Calculated properties

formula & symmetry & theory & remark & result & measured \\
\hline
AlNbO$_6$Sr$_2$ & Fm-3m, #225 & r²SCAN & - & B/G 1.58; P-wave velocity V$_P$ 7.87 km s⁻¹; transverse speed of sound 4.61 km s⁻¹; v$_m$ 5.11 km s⁻¹; Debye temperature (Θ$_D$) 668 K; κ$_L$,min 1.8 W/m-K & - \\
AuPt$_2$Sc$_4$Zn & R-3m, #166 & r²SCAN & - & worst-axis resistivity scaling figure of merit ρ$_0$ × λ 14.4 ×10⁻¹⁶ Ω m² & - \\
BiO$_4$Zr & Cmmm, #65 & r²SCAN & - & calculated band gap in the presence of spin-orbit coupling 0.00 eV & - \\
AlLa$_3$Ni & P4$_2$/mnm, #136 & r²SCAN & - & cell volume per atom 27 Å^3/atom & - \\
Pt$_3$Zn & I4/mmm, #139 & r²SCAN & - & minimum Pt–Zn interatomic distance 2.73 Å; shortest Pt–Pt distance 2.74 Å & - \\
ordered In$_{0.8}$Ga$_{0.2}$Sn & Cmmm, #65 & r²SCAN & - & hyperbolic spectral bandwidth Δ(ħω) 0.00 eV; mean imaginary part of the interband dielectric function from 800 to 2500 nm 61 & - \\
MgIn2F4 & I4/mmm & r2SCAN shifted to the HSE06 gap & - & long-wavelength refractive index 2.01; ε$_{inf}$ 4.04; RI at 589 nm 2.14; long-wavelength birefringence 0.049; birefringence (λ = 589 nm) 0.069; Abbe no. 9.9 & - \\
Al$_2$CaPd$_2$ & P4/nmm, #129 & r²SCAN & - & optical dielectric constant (real part, 633 nm) -13; ε$_2$ at 633 nm 8.5 & - \\
C4H8Cl4O2Te & Cmcm & r2SCAN+rVV10 & - & average Bader volume of C 7.6 Å3; average Bader volume of H 6.0 Å3; average Bader volume of O 12.9 Å3; average Bader volume of Te 18.3 Å3; average Bader volume of Cl 30.9 Å3 & - \\
TbTl3 & Pm-3m & r²SCAN & - & Tb 5d orbital occupancy per atom 2.2; band center ε_5d − E$_F$ of occupied Tb states -2.12 eV; Tl 6s orbital occupancy per atom 1.4; band center ε_6s − E$_F$ of occupied Tl states -6.30 eV; Tl 6p orbital occupancy per atom 1.8; band center ε_6p − E$_F$ of occupied Tl states -2.87 eV & - \\
C13H16AgBrN2 & P-1 & r2SCAN+rVV10 & - & Ag 4d orbital occupancy per atom 9.8; band center ε_4d − E$_{VBM}$ of occupied Ag states -2.55 eV; C 2p orbital occupancy per atom 2.9; band center ε_2p − E$_{VBM}$ of occupied C states -5.13 eV; N 2p orbital occupancy per atom 3.0; band center ε_2p − E$_{VBM}$ of occupied N states -6.37 eV & - \\
BaPt$_2$InGa & P4/nmm & r²SCAN & - & V$_{zz}$ at the Ba nucleus 2.79 ×10²¹ V/m²; η$_Q$(Ba) 0.00; size of the Ba NMR quadrupolar coupling C$_Q$ 15.9 MHz; highest ν$_{NQR}$(Ba) 7.95 MHz; V$_{zz}$ at the In nucleus -1.07 ×10²¹ V/m²; η$_Q$(In) 0.00 & - \\
AlEu$_2$O$_6$Ti & P2$_1$/c, #14 & r²SCAN & - & minimum Al–O interatomic distance 1.90 Å; minimum Ti–O interatomic distance 1.95 Å; minimum Eu–O interatomic distance 2.43 Å & - \\
CuO$_2$Ti$_4$ & Cmcm, #63 & r²SCAN & - & bulk modulus K 193 GPa & - \\
Co$_2$InMn & P4/mmm, #123 & r²SCAN & - & average net Bader charge per Co atom -0.36 e; average net Bader charge per Mn atom 0.50 e; average net Bader charge per In atom 0.22 e & - \\
CuC$_{10}$O$_2$N$_2$H$_8$S$_2$ & P-1, #2 & r2SCAN+rVV10 & - & cell volume per atom 11 Å^3/atom & volume = 10.94 Å³/atom (150 K, diffraction) \\
La2Mg2Co & P4/mmm & r²SCAN & - & bare plasma frequency ω$_{pl}$ 3.50 eV; RMS Fermi velocity 4.11 ×10⁵ m/s; resistivity–mean free path product (ρλ) 18.1 ×10⁻¹⁶ Ω m²; minimum plasma energy ħω_p 3.05 eV; largest principal plasma frequency 3.71 eV; resistivity–mean free path product along the best axis 16.8 ×10⁻¹⁶ Ω m² & - \\
Ag$_2$InY$_6$ & Immm, #71 & r²SCAN & - & enthalpy of formation -0.3 eV per atom & - \\
Br$_4$NiRbTl & P2$_1$/m, #11 & r2SCAN+U+rVV10 & - & enthalpy of formation -1.1 eV per atom & - \\
MgO$_{12}$W$_4$ & P1, #1 & r2SCAN+U & - & bare plasma frequency ω$_{pl}$ 2.54 eV; RMS Fermi velocity 5.88 ×10⁵ m/s; resistivity–mean free path product (ρλ) 45.6 ×10⁻¹⁶ Ω m²; minimum plasma energy ħω_p 1.93 eV; largest principal plasma frequency 2.86 eV; resistivity–mean free path product along the best axis 36.8 ×10⁻¹⁶ Ω m² & - \\
C7H5AgN2 & P21/c & r2SCAN+rVV10 & - & elastic modulus c$_{11}$ 21.0 GPa; elastic modulus c$_{12}$ 16.5 GPa; elastic modulus c$_{13}$ 24.5 GPa; elastic modulus c$_{22}$ 19.7 GPa; elastic modulus c$_{23}$ 16.0 GPa; elastic modulus c$_{33}$ 89.9 GPa & - \\
N$_3$Sc$_2$Sn$_3$Zr$_4$ & C2/c, #15 & r²SCAN & - & DOS(E$_F$) 0.41 per eV per atom & - \\
CrO$_6$PaPt & P-31c, #163 & r2SCAN shifted to the HSE06 gap & - & n$_{⊥c}$ (λ = 589 nm) 2.60; index of refraction for c-polarized light (589 nm) 2.44 & - \\
LaNa$_2$S$_4$Sm & P2/m, #10 & HSE06 & 4f levels left out & calculated smallest direct band-gap energy E$_g$,dir 3.29 eV & - \\